| Crystal | Space group | System | Theory | Remark | Result | experiment |
|---|---|---|---|---|---|---|
| ε-FeSi | - | at p = 2 GPa | HSE | doubtful: the step to a band edge, which was taken from another method's bands, may not hold here | calculated bandgap energy 1.41 eV | FeSi (B20 cubic chiral, P213) at ambient pressure: band gap = 0.06 eV (single crystal, electrical resistivity) |
| Sc3BSn | Pm-3m | on the lattice of Sc3BPb | GGA-PBE | - | incompressibility 77 GPa | - |